DFT results

Q: What does TM give for TaSi (space group I4_1md)?
A: The cell volume per atom is 16.7 Å³ per atom.

Task: estimate the GGA-PBEsol result for WTiSi4 (space group F222).
Answer: cell volume per atom 13.5 Å³ per atom

Q: What does AM05 give for InNb3 (space group P6_3/mmc)?
A: The cell volume per atom is 18.5 Å³ per atom.
Experimentally, InNb3 (Pm-3n) has a volume of 18.64 Å³/atom (diffraction).

Task: estimate the r2SCAN+SOC result for ScYN2 (space group P3m1).
Answer: cell volume per atom 13.0 Å³ per atom

Task: estimate the GGA-PBEsol result for GePb5C2 (space group R3m).
Answer: cell volume per atom 24.8 Å³ per atom

Q: What does HSE06 give for Al2Co3V (space group P4/mmm) (+2.4% axial strain in the [001] direction) (remark: doubtful)?
A: The cell volume per atom is 12.0 Å³ per atom.

Q: What does HSE06 give for Mg2Ge4S3Se3 (space group Cm)?
A: The cell volume per atom is 21.1 Å³ per atom.

Q: What does rMS-RPBEl give for BaSr3SSe3 (space group Pmmm)?
A: The cell volume per atom is 32.7 Å³ per atom.

Task: estimate the rVV10 result for BCl (space group P4_2/nmc).
Answer: cell volume per atom 20.9 Å³ per atom
In the lab, it shows a volume of 22.29 Å³/atom (diffraction).

Task: estimate the LDA result for ZnCo2Nb (space group Fm-3m) (+1.2% equibiaxial strain in (001)) (remark: doubtful).
Answer: cell volume per atom 12.1 Å³ per atom

Task: estimate the SG4 result for ZnNiPtZr (space group Imm2).
Answer: cell volume per atom 15.1 Å³ per atom

Q: What does r2SCAN+rVV10 give for Zr2S2SeTe (space group P3m1)?
A: The cell volume per atom is 25.5 Å³ per atom.